Calculated properties

r²SCAN run on GaP (space group R-3m), neutral H in an interstitial position, supercell size: 28 atoms finished: calculated largest energy gap near the Fermi level = 1.212 eV, calculated energy gap between occupied and unoccupied states = 0.000 eV; vs experiment: undoped GaP (phase not stated): band gap 2.26 eV (near room temperature)
PBE+D3(BJ) run on cuprite Cu2O, N-for-O substitution, 1 in every 8 substituted finished: calculated largest energy gap near the Fermi level = 0.491 eV, calculated energy gap between occupied and unoccupied states = 0.000 eV; vs experiment: undoped Cu2O (cuprite, Pn-3m): band gap 2.2 eV
HSE run on ScIn2AlO6 (space group R3) finished: calculated largest energy gap near the Fermi level = 4.504 eV, calculated energy gap between occupied and unoccupied states = 4.504 eV
PW91 run on MoS2, neutral S antisite on the Mo site in a sheet, biaxial strain ε∥ = +1.5%, cell size 36 atoms finished: calculated largest energy gap near the Fermi level = 0.572 eV, calculated energy gap between occupied and unoccupied states = 0.572 eV
PBEsol+D3(BJ) run on NaCl-type AgCl finished: calculated largest energy gap near the Fermi level = 0.942 eV, calculated energy gap between occupied and unoccupied states = 0.942 eV; vs experiment: band gap 3.2 eV (298 K)
PBE0@PBE run on MgZn4S4Se (space group Cm), neutral S vacancy (site 4 of 4), 30-atom cell finished: calculated largest energy gap near the Fermi level = 3.230 eV, calculated energy gap between occupied and unoccupied states = 3.230 eV
PBE+D3 run on Cd3SiO5 (space group P4/nmm) finished: calculated largest energy gap near the Fermi level = 0.952 eV, calculated energy gap between occupied and unoccupied states = 0.952 eV
HSE run on TiSiO4 (space group F-43m) finished: calculated largest energy gap near the Fermi level = 5.906 eV, calculated energy gap between occupied and unoccupied states = 5.906 eV
r²SCAN run on ordered Ga0.5Al0.5Sb (space group P3m1) finished: calculated largest energy gap near the Fermi level = 0.736 eV, calculated energy gap between occupied and unoccupied states = 0.736 eV
GGA-PBEsol run on CsHgF3 (space group P4/mmm), neutral vacancy on the Hg sublattice, -1.2% biaxial strain in the (001) plane, 30-atom supercell finished: calculated largest energy gap near the Fermi level = 1.637 eV, calculated energy gap between occupied and unoccupied states = 0.000 eV
r²SCAN run on erniggliite (Tl2As2SnS6), Pb-for-As substitution, 1 in every 6 substituted finished: calculated largest energy gap near the Fermi level = 1.261 eV, calculated energy gap between occupied and unoccupied states = 0.000 eV; vs experiment: undoped Tl2As2SnS6 (P-3): band gap 1.68 eV (powder, diffuse reflectance)
LDA run on defect chalcopyrite CdGa2Te4 (space group I-4), In substituting for Cd, 1 in 5 finished: calculated largest energy gap near the Fermi level = 0.716 eV, calculated energy gap between occupied and unoccupied states = 0.000 eV
mBJ run on 3C-SiC (space group F-43m), B-for-Si substitution, 1 in every 16 substituted finished: calculated largest energy gap near the Fermi level = 2.314 eV, calculated energy gap between occupied and unoccupied states = 0.000 eV; vs experiment: undoped SiC (3C, F-43m): band gap 2.39 eV
HSE run on WMoS2Se2 (space group P-6m2), neutral Se-on-S antisite, 24-atom cell finished: calculated largest energy gap near the Fermi level = 1.448 eV, calculated energy gap between occupied and unoccupied states = 1.448 eV; vs experiment: WMoS2Se2 (alloy, P63/mmc): optical gap 1.74 eV (nanostructure, UV-Vis absorbance)
HSE run on CdZn2S3 (space group P3m1) finished: calculated largest energy gap near the Fermi level = 2.448 eV, calculated energy gap between occupied and unoccupied states = 2.448 eV
HSE06@PBE run on rock-salt NaCl (space group Fm-3m) finished: calculated largest energy gap near the Fermi level = 6.509 eV, calculated energy gap between occupied and unoccupied states = 6.509 eV; vs experiment: band gap 9.0 eV